DFT results

formula  space group  system  expt.  functional  remark  result
Fr2MgZnI6  P-3m1  -  -  DFT (PBEsol)  without LO-TO splitting  highest zone-center phonon 233 cm-1
NbFeNiIn  Imm2  -  -  MACE-MPA-0 (machine-learned potential)  -  volume 15 Å³/atom
hafnium trisulphide (HfS3)  P21/m  +4.5% [010] uniaxial strain, lateral dimensions fixed  -  r2SCAN+D3(BJ)  -  lowest optical phonon at the zone centre (negative if imaginary) 70.50 cm⁻¹
NbRh  P2/m  external pressure of 9 GPa  NbRh (P4/mmm) at ambient pressure: volume = 15.38 Å³/atom (diffraction)  DFT (r2SCAN)  -  volume 15 Å³/atom